tetragonal Nb3Tc2 [I4/mmm, No. 139]; DFT-r2SCAN; bulk modulus: 236 GPa
LiPd2Al [Fm-3m], neutral Pd vacancy; r2SCAN with the RPA's correction; energy of a vacancy of Pd with the RPA's correction: 1.92 eV
Li6CdPb [R-3m]; r2SCAN+rVV10; volume: 18.2 Å³ per atom
Ag3Ge5P6 [I-43m], interstitial H; the study of a defect (r2SCAN, against HSE06's band edges); defect's formation energy in mid-gap, under the growth that favours it: 1.37 eV
monoclinic Cd2Mg2SeTe3 [Cm, No. 8]; r2SCAN+rVV10; volume: 32.0 Å³ per atom
Ag2Te2S [C2/m]; r2SCAN+rVV10; shear modulus: 8 GPa; Young's modulus: 23 GPa
ZrNb2Fe9 [R-3m]; DFT-r2SCAN; net magnetic moment: 1.55 μB per atom
tetragonal GeMg15P32Sn16 [I-4, No. 82]; r2SCANh; formation energy: -0.38 eV per atom
orthorhombic As2Ca2Zn [Ibam, No. 72], (112) surface; DFT-r2SCAN; surface energy: 0.68 J/m²
InAlBi2 [I-42d], (101) surface; RPBE (remark: relaxed again to a volume 9% larger than its try's); adsorption energy of H by RPBE: 0.24 eV
tetragonal C4OZr8 [P-4m2, No. 115]; DFT-r2SCAN; formation energy: -1.07 eV per atom
monoclinic Cu2HgSeSiTe3 [Cm, No. 8]; DFT-HSE06; computed band gap: 0.70 eV
hcp scandium [P6_3/mmc, No. 194], (20-23) surface; DFT-r2SCAN; work function: 3.11 eV [observed: Sc (hcp, P63/mmc): work function = 3.5 eV]
monoclinic LaOSr [C2/m, No. 12]; r2SCAN+rVV10; formation energy: -2.03 eV per atom
orthorhombic Ca2HfO4 [Pbam, No. 55]; the study of doping limits (r2SCAN, against HSE06's band edges); n-type doping limit below the conduction-band bottom: 0.25 eV; p-type doping limit above the valence-band top: 1.47 eV
FeSi2 [P4/mmm], (111) surface; DFT-r2SCAN; work function: 4.89 eV [observed: FeSi2 (Cmce): work function = 4.7 eV (film, ultraviolet photoelectron spectroscopy)]